[HSE06] Zn2In3, (100) film, about 11 Å thick: computed band gap E_g = 0.00 eV
[HSE06] (100) HfZrSn₂S₈ surface (I4̄m2), 4.2 Å film: surface energy per unit area = 0.29 J/m2
[HSE06] Sc2CoGa (P4/mmm): DOS near E_F (about ±0.4 eV) = 0.344 states/eV per atom, spin polarization near the Fermi level = 19.24 %, largest local magnetic moment (spin contribution) = 1.748 μ_B
[r2SCAN+SOC] W5MoIr5Cu (Pm), neutral Ir-on-W antisite (site 3 of 5), 24-atom cell, from the pure elements: formation enthalpy = -0.18 eV
[optB88-vdW] TaIrSi (Pnma): DOS near E_F (about ±0.4 eV) = 0.320 states/eV per atom
[HSE06] Ca5Au2 (C2/c), (001) surface, 7.6 Å film: DOS near E_F (about ±0.2 eV) = 0.559 states/eV per atom
[PBEsol] Ga₄As₃Bi (C2), Ge_As (site 1 of 2), 1 in 18 (remark: doubtful): energy of substitution = 0.60 eV
[HISS] MgZrN2 (Pnma), (001) surface, 11.1 Å film (remark: doubtful: it includes the strain energy of another functional's geometry): surface energy per unit area = 1.62 J/m2
[PBEsol] Sr6Rh2Ag (P-31m), (10-11) surface, 9.5 Å film: surface energy per unit area = 0.48 J/m2
[HSE06] Ba₂Sn₃S₈ (C2/m): unit-cell parameter a = 14.97 angstrom, lattice parameter b = 7.677 angstrom, lattice constant c = 6.598 angstrom
[r2SCAN] Co₃Cu₂ (R3̄m): DOS near E_F (about ±0.2 eV) = 0.556 states/eV per atom, spin polarization near the Fermi level = -51.47 %, largest local magnetic moment (spin contribution) = 1.903 μ_B
[HSE06] V2CuAl (P4/mmm), Ni substituting for Cu, 1 in 8: DOS near E_F (about ±0.4 eV) = 0.651 states/eV per atom
[PBEsol] Co2Ni (I41/amd), (001) surface, 20.7 Å film: magnetization M = 1.33 μ_B/atom
[HISS] Ag3BiTe4 (C2/m), Sb substituting for Te (next to 4 Ag and 2 Bi), 1 in 12: DOS near E_F (about ±0.4 eV) = 0.360 states/eV per atom
[HSEsol] Ta₃V₄Sn (P4/mmm), neutral Sn_V, 32-atom cell: DOS near E_F (about ±0.4 eV) = 0.741 states/eV per atom
[r2SCAN] Ba₂ZrTiO₆ (P4mm), Bi_Zr, 1 in 4 (remark: doubtful): net spin magnetic moment per cell = 1 μ_B
[PBEsol] BaSrGeS₄ (P2₁/m): E_onset (α = 10 μm⁻¹) = 3.372 eV, spectral reflectance at 589 nm = 20.22 %, n(589 nm) = 2.634, imaginary part of the refractive index at 589 nm = 0.000, n(193 nm) = 2.410, imaginary part of the refractive index at 193 nm = 2.261
[PET-OMat-S (machine-learned potential)] WMo₃S₂Te₆ (Cm), neutral V_Te (site 1 of 6), 24-atom cell, from the pure elements (remark: doubtful: it includes the strain energy of another functional's geometry): formation enthalpy = 2.23 eV
[PBEsol+DMFT] (001) NiPS surface (P2₁/c), 10.9 Å film: computed band gap E_g = 0.00 eV
[PBEsol] Cd4Hg2SSe5 (R3), neutral Hg vacancy (site 2 of 2), 24-atom cell (remark: doubtful: the moment doesn't fit the electron count, so bands are partly filled on this k-mesh): net spin magnetic moment per cell = 1.19 μ_B, largest local magnetic moment (spin contribution) = 0.159 μ_B
[MS-B86bl] Mo₇RuN₈ (P3m1), neutral Hᵢ, 32-atom cell, from the pure elements (remark: doubtful: it includes the strain energy of another functional's geometry): formation enthalpy = 1.94 eV
[rev-vdW-DF2] Mg₂SeI₂ (R3̄m): formation energy = -1.34 eV atom⁻¹
[optPBE-vdW] U2Co2Sn (P4/mbm) (remark: doubtful): average volume per atom = 18.5 A^3/atom
[TPSSh] Pb₆S₂TeSe₃ (C2) (remark: doubtful: it includes the strain energy of another functional's geometry): ΔH_mix relative to Pb₃SSe₂ (C2/m) and Pb₃STe₂ (C2/m) = 6.110 meV per atom
[PBEsol] Mg₇ScRh₂Ag₆ (I4mm): DOS near E_F (about ±0.4 eV) = 0.333 states/eV per atom, ΔH_mix relative to Sc₄RhAg₃ (P4/mmm) and Mg₄RhAg₃ (P4/mmm) = -29.75 meV per atom
[r2SCAN] TaMo₃ (C2/m): average volume per atom = 16.1 A^3/atom
[r2SCAN] LiSrP (Pnma): formation energy = -1.15 eV atom⁻¹
[HSE12s] Mg3InO (Pm-3m): DOS near E_F (about ±0.4 eV) = 0.242 states/eV per atom
[HSE06] La₂AgF₈ (C2/m), Ba_La, 1 in 6: DOS near E_F (about ±0.4 eV) = 0.161 states/eV per atom
[r2SCAN] CaZn₂Bi₂ (P3̄m1): formation energy = -0.36 eV atom⁻¹
[PBEsol] ZrTi₃C₂Se₂ (P3m1): computed E_gap (HOMO-LUMO) = 0.000 eV
[MACE-MPA-0+D3(BJ) (machine-learned potential)] tetragonal scheelite BiVO₄ (I4₁/a): average volume per atom = 12.9 A^3/atom; vs measured: BiVO4 (Pbcn): volume 13.51 Å³/atom (diffraction)